DFT results

cubic cesium sodium iron chloride; r2SCAN+U+rVV10 (remark: without LO-TO splitting); highest Γ-point phonon frequency 297 cm^-1; vs measured: highest zone-centre phonon = 299.7 cm⁻¹ (single crystal, 110 K, polarised Raman scattering)
scheelite-type SrMoO4 [I41/a]; r2SCAN, harmonic (remark: without LO-TO splitting); highest Γ-point phonon frequency 902 cm^-1; vs measured: highest zone-centre phonon = 888 cm⁻¹ (spontaneous Raman)
zinc-blende ZnS [F-43m]; revPBE+D3 (remark: without LO-TO splitting); highest Γ-point phonon frequency 286 cm^-1; vs measured: highest zone-centre phonon = 277 cm⁻¹ (Raman scattering at room temperature)
rock-salt rubidium bromide; r2SCAN meta-GGA (remark: without LO-TO splitting); highest Γ-point phonon frequency 88 cm^-1; vs measured: RbBr (Fm-3m): highest zone-centre phonon = 88 cm⁻¹ (film, far-infrared transmission)
3R-LaCuO2; r2SCAN+rVV10 (remark: without LO-TO splitting); highest Γ-point phonon frequency 658 cm^-1; vs measured: highest zone-centre phonon = 652 cm⁻¹ (3-layer polytype, powder, Raman)
orthorhombic lithium metagermanate [Cmc2_1]; PBEsol, harmonic, on the crystal relaxed again in that (remark: without LO-TO splitting); highest Γ-point phonon frequency 785 cm^-1
orthorhombic magnesium ferrite [Imma]; B3LYP (remark: without LO-TO splitting); highest Γ-point phonon frequency 692 cm^-1
KLuW2O8 [C2/c]; HSEsol (remark: without LO-TO splitting); highest Γ-point phonon frequency 976 cm^-1
pyrope (Mg3Al2Si3O12); HSE06 hybrid DFT (remark: without LO-TO splitting); highest Γ-point phonon frequency 1075 cm^-1
zinc aluminate spinel [Fd-3m]; revPBE+D3 (remark: without LO-TO splitting); highest Γ-point phonon frequency 762 cm^-1; vs measured: highest zone-centre phonon = 758 cm⁻¹ (single crystal, Raman)
B2 caesium bromide; SCAN (remark: without LO-TO splitting); highest Γ-point phonon frequency 72 cm^-1; vs measured: highest zone-centre phonon = 76.39 cm⁻¹ (measured phonon dispersion)
marshite (cuprous iodide); PET-OMat, harmonic, on a structure that the potential relaxed and DFT didn't (remark: without LO-TO splitting); highest Γ-point phonon frequency 124 cm^-1; vs measured: highest zone-centre phonon = 133.3 cm⁻¹ (zinc blende (gamma), single crystal, 10 K, first-order Raman scattering)